Computed values

With HSE, we obtain for Cu2InGaSe4 (copper indium gallium selenide) in I-42m, no. 121 a calculated Eg (direct) of 0.849 eV.
With N12-SX, we obtain for HP1-SiS2 in P21/c (+1.6% uniaxial strain along [010]) a calculated Eg (direct) of 4.615 eV.
With HSE, we obtain for NaBrF2 in P63/mmc, no. 194 a calculated Eg (direct) of 3.180 eV.
Measurements on unstrained Li2PtO3 (C2/m) find a band gap of 2.3 eV (UV-visible reflectance). Calculations on Li2PtO3 in C2/m (+2.25% uniaxial strain along [100]) with B3LYP yield a calculated Eg (direct) of 4.109 eV.
With HSE, we obtain for Be2Si2P3Sb in C2, no. 5 (in the Be2Si2P3As lattice) a calculated Eg (direct) of 1.294 eV.
Calculations on BeZn3Te4 (beryllium zinc telluride) in I-42m, no. 121 (biaxial ε∥ = +2%, (001) plane) with HSE yield a calculated Eg (direct) of 2.544 eV.
When unstrained C (diamond, Fd-3m) is measured, the smallest direct gap is 7.3 eV (Γ25'v to Γ15c). With CAM-B3LYP, we obtain for diamond (carbon) (biaxial ε∥ = +1.2%, (110) plane) a calculated Eg (direct) of 9.855 eV, an E(ε) − E(0) of 6.297 meV per atom and an average in-plane stress (tensile positive) of 15.07 GPa.
In the lab, unstrained Mg2Si (Fm-3m) shows a smallest direct gap of 2.17 eV (roughly, at 77 K, by reflectivity). Calculations on Mg2Si (dimagnesium silicide) in Fm-3m, no. 225 (biaxial ε∥ = +1.5%, (110) plane) with B3LYP yield a calculated Eg (direct) of 2.731 eV, an E(ε) − E(0) of 3.882 meV per atom and an average in-plane stress (tensile positive) of 1.877 GPa.
Experiment gives unstrained SnBr2 (Pnma) a band gap of 3.4 eV. Calculations on SnBr2 (stannous bromide) in C2/m, no. 12 (+1.5% strain along the [100] axis, no transverse cell relaxation) with LDA yield a calculated Eg (direct) of 1.919 eV.
With HSE06@PBE, we obtain for Mg3SeTe2 in I-4m2, no. 119 a calculated Eg (direct) of 2.969 eV.
Calculations on ScNaTe2 (scandium sodium telluride) in P-421m, no. 113 with AM05 yield a calculated Eg (direct) of 0.740 eV.
Calculations on Pt2Cl5F3 in Cm with HSE yield a calculated Eg (direct) of 2.027 eV.
With B3LYP, we obtain for MgIn2SiO6 in R3 a calculated Eg (direct) of 4.399 eV.
With DD-r²SCANH, we obtain for GaInMg2Li2O6 in C2, no. 5 a calculated Eg (direct) of 6.482 eV.
In the lab, MgF2 (P42/mnm) shows a band gap of 12.0 eV. Calculations on rutile magnesium difluoride (initial structure: rutile) with r²SCANh yield a calculated Eg (direct) of 9.191 eV.
Calculations on AuPS2 in Pm, no. 6 ((100) in-plane biaxial strain of +2%, no out-of-plane cell relaxation) with vdW-DF2 yield a calculated Eg (direct) of 0.551 eV.
Calculations on Ga5P3AsSb in R3m with HSE yield a calculated Eg (direct) of 0.584 eV.
Calculations on KGaGe (potassium gallium germanide) in P63/mmc, no. 194 with HSE12s yield a calculated Eg (direct) of 0.976 eV.
With PBE0-1/3, we obtain for SO2 (sulfur(IV) oxide) in Aea2, no. 41 (at p = 1 GPa) a calculated Eg (direct) of 6.644 eV.
Calculations on ZnMg5S2Te4 in P3m1, no. 156 with HSEsol yield a calculated Eg (direct) of 2.448 eV.
Calculations on B4P3Sb in Amm2, no. 38 (uniaxial strain ∥ [100]: +1.5%) with GFN1-xTB (tight binding) yield a calculated Eg (direct) of 1.217 eV.
Calculations on Rb2SrCd2S4 (rubidium strontium cadmium sulfide) in C2/m, no. 12 (biaxial ε∥ = -2%, (001) plane) with DD-RSH-CAM yield a calculated Eg (direct) of 3.726 eV.
Calculations on SiGe7 in Pmm2, no. 25 with HSE yield a calculated Eg (direct) of 1.096 eV.
With mBJ, we obtain for half-Heusler NiLuSb (at p = 12 GPa) a calculated Eg (direct) of 1.272 eV.
With HSE, we obtain for Mg3CdSeTe3 in Amm2, no. 38 a calculated Eg (direct) of 2.217 eV and a direction-averaged hole mass mh (harmonic mean) of 0.405 m₀.
Calculations on GaAlBP3 in C2221 (on the lattice of GaAlBAs3) with DD-RSH-CAM yield a calculated Eg (direct) of 2.218 eV.
Calculations on CaInAlSe4 (calcium indium aluminum selenide) in I-4, no. 82 with HSE yield a calculated Eg (direct) of 3.336 eV.
As measured, unstrained CdSe (sphalerite, F-43m) has a band gap of 1.7 eV (300 K, direct). With WC, we obtain for zinc-blende cadmium(II) selenide in F-43m, no. 216 (uniaxial strain ∥ [111]: -0.8%) a calculated Eg (direct) of 0.395 eV.
Experimentally, unstrained CdS (P63mc) has a band gap of 2.58 eV (at 1.3 K). With HSE, we obtain for CdS (cadmium(II) sulfide) in P42/mnm, no. 136 (-3.6% strain along the [110] axis, no transverse cell relaxation) a calculated Eg (direct) of 2.022 eV.
With r²SCAN, we obtain for InGaAlN3 (indium gallium aluminum nitride) in P3m1, no. 156 (biaxial ε∥ = -2%, (11-20) plane) a calculated Eg (direct) of 1.262 eV.
Calculations on Na2K2OSe in P4mm, no. 99 ((100) in-plane biaxial strain of +1.6%, no out-of-plane cell relaxation) with HSE yield a calculated Eg (direct) of 2.678 eV.
With mBJ, we obtain for Zn4SSe3 in R3m, no. 160 a calculated Eg (direct) of 2.850 eV.